Calculated properties

We ran r2SCAN on trigonal PbSiCSn (#156) and found that its density of states within about 0.2 eV of the Fermi energy is 0.421 states/eV per atom. When hexagonal TaNb₂CN₂ (#187) is calculated with PBEsol, the density of states within about 0.2 eV of the Fermi energy is 0.407 states/eV per atom, the polycrystalline shear modulus in the Voigt-Reuss-Hill approximation is 202.7 GPa, the Hill-averaged Young's modulus is 503.8 GPa, the C11 is 581.0 GPa, the C12 is 214.9 GPa and the C13 is 135.1 GPa. We ran rev-vdW-DF2 on trigonal Sn₂Sb₂O₅ (#164) and found that its density of states within about 0.2 eV of the Fermi energy is 0.122 states/eV per atom. We ran RPBE on cubic PtGe (#216) and found that its density of states within about 0.2 eV of the Fermi energy is 0.455 states/eV per atom, its average band velocity magnitude at E_F is 8.865 10⁵ m/s and its C44 is 1.65 GPa. We ran LDA on Ru4N3 (I4/mmm) and found that its density of states within about 0.2 eV of the Fermi energy is 1.074 states/eV per atom. We ran PBEsol on LaFeO3 (R-3c) (at 4 GPa) and found that its density of states within about 0.2 eV of the Fermi energy is 0.540 states/eV per atom, its DOS spin polarization near E_F is -65.03 % and its highest spin magnetic moment among all atomic sites is 2.442 Bohr magnetons. Experiment gives LaFeO3 (orthorhombic perovskite, Pnma) at ambient pressure an ordered moment of 4.6 μB (for Fe). When trigonal Ti₃S₅Se (#156) is calculated with r²SCAN+D3(BJ)-ATM+SOC, the density of states within about 0.2 eV of the Fermi energy is 0.143 states/eV per atom. When tetragonal FeCo₂PdNi₄ (#115) is calculated with RPBE, the density of states within about 0.2 eV of the Fermi energy is 1.178 states/eV per atom, the DOS spin polarization near E_F is -74.82 % and the highest spin magnetic moment among all atomic sites is 2.788 Bohr magnetons. When WNb3 (P4/mmm) is calculated with PBEsol, the density of states within about 0.2 eV of the Fermi energy is 1.085 states/eV per atom. When orthorhombic Zr₂TiVSi₄ (#25) (at 6 GPa) is calculated with r2SCAN, the density of states within about 0.2 eV of the Fermi energy is 0.459 states/eV per atom. We ran r2SCAN on orthorhombic MnVP₂ (#31) and found that its density of states within about 0.2 eV of the Fermi energy is 0.656 states/eV per atom. When hexagonal TiS (#187) is calculated with GFN1-xTB (tight binding), the density of states within about 0.2 eV of the Fermi energy is 2.018 states/eV per atom and the average band velocity magnitude at E_F is 0.616 10⁵ m/s. We ran r2SCAN on hexagonal CuSn (#194) (constrained to the AuSn lattice) and found that its density of states within about 0.2 eV of the Fermi energy is 0.396 states/eV per atom and its average band velocity magnitude at E_F is 10.50 10⁵ m/s. When rhombohedral GaSnN₂ (#166) (at 7.5 GPa) is calculated with WC, the density of states within about 0.2 eV of the Fermi energy is 0.214 states/eV per atom and the average band velocity magnitude at E_F is 8.617 10⁵ m/s. When cubic AgBi (#225) is calculated with PBEsol, the density of states within about 0.2 eV of the Fermi energy is 0.484 states/eV per atom and the average band velocity magnitude at E_F is 11.65 10⁵ m/s. When hexagonal NbMoS₄ (#187) (under uniaxial strain of -1.5% in the [112̄0] direction) is calculated with GFN1-xTB (tight binding), the density of states within about 0.2 eV of the Fermi energy is 0.729 states/eV per atom, the strain energy is 1.333 meV per atom and the σ_uniaxial (tensile > 0) is -1.825 GPa. When monoclinic HfCo₂NiSi₄ (#6) (constrained to the HfPt₂NiSi₄ lattice) is calculated with PBEsol, the density of states within about 0.2 eV of the Fermi energy is 0.667 states/eV per atom. We ran PBEsol on tetragonal Ba₂TaIrO₆ (#123) (+3% (001) biaxial strain) and found that its density of states within about 0.2 eV of the Fermi energy is 0.360 states/eV per atom, its strain energy is 28.18 meV per atom and its mean biaxial stress (tension positive) is 10.57 GPa. When trigonal Zr₂SSeTe₂ (#156) (under uniaxial strain of -1% in the [11̄00] direction) is calculated with optB88-vdW (remark: doubtful), the density of states within about 0.2 eV of the Fermi energy is 0.196 states/eV per atom. We ran LDA on WCoCu (P3112) and found that its density of states within about 0.2 eV of the Fermi energy is 0.929 states/eV per atom. When monoclinic ZrTi₂PdSi₄ (#6) (under uniaxial strain of -1.5% in the [010] direction) is calculated with PBEsol (remark: doubtful: the average over energy may be far from the value at the Fermi level itself, and can even change the other way), the density of states within about 0.2 eV of the Fermi energy is 0.622 states/eV per atom. When WSnO4 (P4/mmm) is calculated with PBE, the density of states within about 0.2 eV of the Fermi energy is 0.651 states/eV per atom, the polycrystalline shear modulus in the Voigt-Reuss-Hill approximation is 104.2 GPa, the Hill-averaged Young's modulus is 269.5 GPa, the isotropic Poisson ratio (VRH) is 0.293, the polycrystalline P-wave velocity is 6.165 km s⁻¹ and the transverse acoustic velocity v_T in polycrystalline form is 3.335 km s⁻¹. When a two-dimensional crystal of Hf₂ZrTaSe₈ (uniaxial strain ε_yy = -1%, y in-plane and ⊥ shortest lattice vector) is calculated with WC, the density of states within about 0.2 eV of the Fermi energy is 0.304 states/eV per atom. We ran PBEsol+D3(BJ) on In2PSb (P3m1) and found that its density of states within about 0.2 eV of the Fermi energy is 0.049 states/eV per atom. We ran PBE on rhombohedral Mn₂NiAuSb₂ (#160) and found that its density of states within about 0.2 eV of the Fermi energy is 0.244 states/eV per atom, its DOS spin polarization near E_F is 47.00 % and its highest spin magnetic moment among all atomic sites is 4.048 Bohr magnetons. When WHfO4 (Cmmm) (+2.4% biaxial strain in the (001) plane) is calculated with LAK, the density of states within about 0.2 eV of the Fermi energy is 0.680 states/eV per atom. When tetragonal W₂CrAlN₂ (#99) (-0.5% (001) biaxial strain) is calculated with r2SCAN, the density of states within about 0.2 eV of the Fermi energy is 0.551 states/eV per atom. We ran r2SCAN on rhombohedral SnTe (#166) (constrained to the GeTe lattice) (remark: doubtful) and found that its density of states within about 0.2 eV of the Fermi energy is 0.148 states/eV per atom. When IrPt3GeSi3 (Pm) is calculated with PW91, the density of states within about 0.2 eV of the Fermi energy is 0.260 states/eV per atom. We ran r²SCAN+rVV10 on monoclinic TiMoGe₂Si₂ (#5) (-1.2% (100) biaxial strain) and found that its density of states within about 0.2 eV of the Fermi energy is 0.411 states/eV per atom. When β1-Cu₃Al (at 12 GPa) is calculated with LAK, the density of states within about 0.2 eV of the Fermi energy is 0.245 states/eV per atom and the average band velocity magnitude at E_F is 12.31 10⁵ m/s. We ran PBE on tetragonal NiCu₂ (#139) (remark: doubtful) and found that its density of states within about 0.2 eV of the Fermi energy is 0.670 states/eV per atom.